Calculated properties

Calculations on LiRhS2 (space group P-3m1) with DFT (r2SCAN) yield a static dielectric constant of 16.6.
With DFT (r2SCAN), we obtain for Sr2OI2 (space group Ibam) (biaxial ε∥ = +1%, (100) plane) a static dielectric constant of 10.3.
With r2SCAN+D3(BJ), we obtain for ScLuO3 (space group P-6m2) a static dielectric constant of 11.5.
With DFT (r2SCAN), we obtain for LuTaO4 (space group Cmcm) a static dielectric constant of 9.1. In the lab, LuTaO4 (M'-type fergusonite, P2/a, P2/c) shows a static permittivity of 16.2 (ceramic, 300 K, infrared reflectivity fit).
Calculations on RbLiHfF6 (space group P312) with DFT (PBEsol) yield a static dielectric constant of 6.0.
Calculations on zinc-blende AlN with DFT (PBEsol) yield a static dielectric constant of 8.6. In the lab, AlN (F-43m) shows a static permittivity of 8.07 (film, from the ellipsometric dielectric function).
Calculations on SrTiSi2O7 (space group Cmcm) (+1.5% uniaxial deformation along [001], cell otherwise fixed) with DFT (r2SCAN) yield a static dielectric constant of 9.9.
Calculations on Sc2SrSnO6 (space group R3) with DFT (PBEsol) yield a static dielectric constant of 16.4.
With r2SCAN+D3(BJ), we obtain for CaSc2ZrO6 (space group R3) (at 5 GPa) a static dielectric constant of 15.8.
Calculations on TlGaAl3As5 (space group Imm2) with DFT (r2SCAN) (remark: doubtful) yield a static dielectric constant of 14.1.
Calculations on Mg4ZnS2Se3 (space group Imm2) (-0.75% biaxial strain in the (001) plane) with DFT (PBEsol) yield a static dielectric constant of 7.6.
With DFT (r2SCAN), we obtain for BAl4As5 (space group I-4) a static dielectric constant of 10.6.
Calculations on ordered BaTe0.25Se0.75 (space group R-3m) with DFT (r2SCAN) yield a static dielectric constant of 12.2.
Calculations on Ag3TiF7 (space group R3m) with DFT (PBEsol) yield a static dielectric constant of 11.0.
With DFT (PBEsol), we obtain for LuScCu2O2Te2 (space group P4mm) (remark: doubtful) a static dielectric constant of 26.8.
With DFT (r2SCAN), we obtain for In2AlGaS6 (space group P1) a static dielectric constant of 9.3.